W₂MoO₉ (Cmmm), (001) in-plane biaxial strain of -0.75% / PET-MAD-S 1.6 (machine-learned potential) / energy relative to the unstrained structure 2.436 meV per atom / mean in-plane normal stress in the tension-positive convention -3.574 GPa
Li₂PdP₂O₇ (Imma), +0.75% uniaxial deformation along [100] / PBE / maximum distance from Li to its first-shell neighbors 2.047 Å / mean strain normal to the load axis -0.259 %
titanium monosilicide (Cmmm) / LDA / volume per atom 13.8 A^3/atom
Ta₄Ru₂N₃ (C2/m) / PBEsol / mean density of states in a window of roughly ±0.2 eV centred on EF 0.598 states/eV per atom
4H-GeC (P63mc) / PET-OMAD-S (machine-learned potential) / volume per atom 11.9 A^3/atom
nickel carbonate (R3̄c), -1% uniaxial deformation along [112̄0] / PBEsol / magnetic moment per atom 0.00 μB per atom
zinc-blende GaSb (F-43m), +1% biaxial strain in the (001) plane / PBEsol / volume per atom 28.8 A^3/atom
ZrSSe (P3m1), -2.4% uniaxial strain along [11-20] / PBE+D3(BJ) (remark: without LO-TO splitting) / ω_max(Γ) 316 cm-1
potassium tetrafluoroscandate (I4̄m2) / PET-MAD-S 1.6+D3(BJ) (machine-learned potential) / volume per atom 15.9 A^3/atom; vs experiment: KScF4 (C2/m): volume = 16.71 Å³/atom (293 K, diffraction)
rock-salt GaAs (Fm-3m) / PBE / mean density of states in a window of roughly ±0.2 eV centred on EF 0.578 states/eV per atom / average Fermi velocity 9.252 10⁵ m/s / E − EWZ 297.4 meV per atom
Zn₂SSe (P4̄m2), +3% biaxial strain in (100), no Poisson relaxation / PBEsol / average distance from each atom to its closest neighbor 2.404 Å / shortest Zn nearest-neighbour distance 2.376 Å / maximum distance from Zn to its first-shell neighbors 2.480 Å
NiP₂GeSe₆ (C2), keeping the NiP₂SnSe₆ lattice / vdW-DF-C09 / maximum site-projected spin moment 1.121 μB
In₃GaTe₄, 2D slab / PBE / unit-cell parameter a 4.303 Å / lattice parameter b 7.457 Å / average distance from each atom to its closest neighbor 2.759 Å / out-of-plane distance between the outermost atoms 5.564 Å / shortest In nearest-neighbour distance 2.661 Å / maximum distance from In to its first-shell neighbors 2.894 Å
Co2NiSn (Fm-3m) / PBEsol / magnetic moment per atom 0.61 μB per atom
Ba2H3NO6 (P-62m), +3.6% biaxial strain in the (0001) plane, other dimensions held / WC / calculated bandgap 2.85 eV
AlVO4 (Cmmm) / LAK (remark: doubtful: it includes the strain energy of another functional's geometry) / ΔHf -2.85 eV/atom
HfTaSi₂O₈ (C2/m) / PBE+D3(BJ) / Hill shear modulus 30.54 GPa / VRH Young's modulus 78.90 GPa / Hill-averaged Poisson ratio 0.291
SnCl4 (P2/c), +1.6% biaxial strain in the (001) plane / r2SCAN+D3(BJ) / unit-cell parameter a 6.407 Å / lattice parameter b 7.307 Å / c-axis lattice parameter 6.168 Å / ρ 3.178 g/cm^3 / average distance from each atom to its closest neighbor 2.396 Å / shortest Cl nearest-neighbour distance 2.322 Å
Hf₃Zr₃O₂ (C2), (001) in-plane biaxial strain of +1% / SevenNet-l3i5 (machine-learned potential) / volume per atom 18.1 A^3/atom
Cr₂OSI₂ (Pmm2), pressure: 1 GPa / r²SCAN / maximum site-projected spin moment 3.099 μB
Cs4BiTaBr12 (P-3m1) / PET-MAD-S 1.6+D3(BJ) (machine-learned potential) (remark: without LO-TO splitting) / ω_max(Γ) 224 cm-1
SnZnSSe, 2D slab, +1% in-plane uniaxial strain perpendicular to the shortest lattice vector / HSE06 (remark: doubtful) / valence band maximum below the vacuum level 5.23 eV
NaLi2CuTiSe4 (P-42m) / PBE (remark: doubtful) / directionally averaged hole effective mass (harmonic mean) 1.528 m0
CdZn3Te4 (Cm), -2.25% biaxial strain in the (001) plane / PBEsol / maximum distance from Cd to its first-shell neighbors 2.770 Å / out-of-plane strain ε⊥ for the (001) orientation 2.277 %
Nb₂W₅ (C2/m), +1% uniaxial deformation along [100] / PBE / mean density of states in a window of roughly ±0.2 eV centred on EF 0.426 states/eV per atom
Si₂GeO₆ (C2) / GLLB-SC / electron effective mass m* 0.59 m0
B2 TiCu (Pm3̄m), initially P4/mmm / AM05 (remark: doubtful: the cells may be in different spin or electronic states, so their differences needn't come from the stated change) / magnetic moment per atom 0.41 μB per atom
Ni₂Pd₂Si₃Ge (Pm) / LDA / mean density of states in a window of roughly ±0.2 eV centred on EF 0.314 states/eV per atom
Na₄SiCO₆ (C2), pressure: 8 GPa / PBE / volume per atom 12.0 A^3/atom
HfSn3S7Se (P3m1) / LDA (remark: doubtful: it includes the strain energy of another functional's geometry) / ΔHf -0.77 eV/atom
Ru₃Cu₃Al₂ (R3̄m) / SevenNet-l3i5 (machine-learned potential) / volume per atom 13.6 A^3/atom
SiGe (R3̄m), (101̄0) in-plane biaxial strain of +1% / PBE / unit-cell parameter a 3.963 Å / c-axis lattice parameter 19.65 Å / ρ 3.727 g/cm^3 / average distance from each atom to its closest neighbor 2.430 Å / shortest Ge nearest-neighbour distance 2.450 Å / maximum distance from Ge to its first-shell neighbors 2.466 Å